Simulation summary

We ran PET-OMat-S (machine-learned potential) on Ca6Zn5Sn (Immm, No. 71) and found that its heat of formation is -0.33 eV per atom.
When GaAl3As3Sb (P3m1, No. 156) is calculated with DFT-PBEsol, the heat of formation is -0.29 eV per atom.
When Pd6InSn (P-6m2, No. 187) is calculated with MACE-MPA-0 (machine-learned potential), the heat of formation is -0.47 eV per atom.
When Rb6TaNbSe6Te2 (Cm, No. 8) is calculated with hybrid DFT (HSE06), the heat of formation is -1.17 eV per atom.
We ran DFT (LDA) on ScAl3As4S16 (I-4, No. 82) and found that its heat of formation is -0.56 eV per atom.
When Zr2V3Ir (R-3m) is calculated with r2SCAN+SOC, the heat of formation is -0.49 eV per atom.
We ran rVV10 on PtTa2Se6 (C2/m, No. 12) and found that its heat of formation is -0.62 eV per atom.
When Ba2SrGa (P4/mmm, No. 123) is calculated with DFT (r2SCAN), the heat of formation is -0.22 eV per atom.
When Sr4Ir4Ga2SiGe (I4mm) is calculated with DFT-PBEsol, the heat of formation is -0.60 eV per atom.
We ran DFT-PBEsol on Sc3RhGaAl2Ge2 (Amm2, No. 38) and found that its heat of formation is -0.88 eV per atom.
When ScBi2S4Cl (C2/m) is calculated with hybrid DFT (HSE06), the heat of formation is -1.05 eV per atom.
When ZrSnS2Se2 (Pmn21, No. 31) is calculated with PET-OMat-S+D3(BJ) (machine-learned potential), the heat of formation is -0.93 eV per atom.
When thorium nitride fluoride (R-3m, No. 166) is calculated with hybrid DFT (HSE06), the heat of formation is -2.99 eV per atom.
When Ir3Al4 (R-3m, No. 166) is calculated with mBEEF (remark: doubtful: it includes the strain energy of another functional's geometry), the heat of formation is -0.95 eV per atom.
We ran DFT (LDA) on Zn3NiO4 (Cmmm, No. 65) (remark: not the ground state; doubtful: it includes the strain energy of another functional's geometry) and found that its heat of formation is -1.31 eV per atom.
We ran DFT (LDA) on Hf6FeSn2 (P-62m) (remark: doubtful: it includes the strain energy of another functional's geometry) and found that its heat of formation is -0.39 eV per atom.
We ran DFT (r2SCAN) on AuInSn2 (R3m, No. 160) and found that its heat of formation is -0.03 eV per atom.
When MoVSe2Te2 (Pm, No. 6) is calculated with hybrid DFT (HSE06) (remark: doubtful: it includes the strain energy of another functional's geometry), the heat of formation is -0.55 eV per atom.
We ran MACE-MPA-0 (machine-learned potential) on SrCa2Zn3 (P4/mmm, No. 123) and found that its heat of formation is -0.22 eV per atom.
When Ti4Cu2AlPt3 (Amm2, No. 38) is calculated with SOGGA11 (remark: doubtful: it includes the strain energy of another functional's geometry), the heat of formation is -0.60 eV per atom.
When Ga4Al3InAs6Sb2 (Cm, No. 8) is calculated with DFT-PBEsol, the heat of formation is -0.25 eV per atom.
We ran optB88-vdW on SnGeSc4Te8 (C222, No. 21) and found that its heat of formation is -0.89 eV per atom.
When U4SbPN4 (Cmmm) is calculated with hybrid DFT (HSE06) (remark: doubtful: it includes the strain energy of another functional's geometry), the heat of formation is -1.54 eV per atom.
When Ir3Co4 (P-1, No. 2) is calculated with hybrid DFT (HSE06) (remark: doubtful: it includes the strain energy of another functional's geometry), the heat of formation is 0.06 eV per atom.
When Ca2Pd3Sb (P63/mmc, No. 194) is calculated with DFT (LDA) (remark: doubtful: it includes the strain energy of another functional's geometry), the heat of formation is -0.83 eV per atom.
When SrAuAg (P-6m2, No. 187) is calculated with DFT (LDA), the heat of formation is -0.51 eV per atom.
We ran GAM on Nb3Mo3Pt2 (R32, No. 155) (remark: doubtful: it includes the strain energy of another functional's geometry) and found that its heat of formation is -0.16 eV per atom.
We ran SG4 on Mg5CdY8Ag2 (I4/mmm, No. 139) (remark: doubtful: it includes the strain energy of another functional's geometry) and found that its heat of formation is -0.18 eV per atom.
When TiCo (Pnma) is calculated with MACE-MPA-0 (machine-learned potential), the heat of formation is -0.35 eV per atom. Experiment gives TiCo (Pm-3m) a formation enthalpy of -82.6 kJ/mol (298 K, direct synthesis calorimetry).
When MnHfAs2 (P-3m1, No. 164) is calculated with PET-OMat-S (machine-learned potential), the heat of formation is -0.56 eV per atom.
When Zn3SiGe2C3S3 (P31m, No. 157) is calculated with DFT-PBEsol, the heat of formation is -0.06 eV per atom.
We ran N12 on Ag5Cu4 (P31m) (remark: doubtful: it includes the strain energy of another functional's geometry) and found that its heat of formation is 0.09 eV per atom.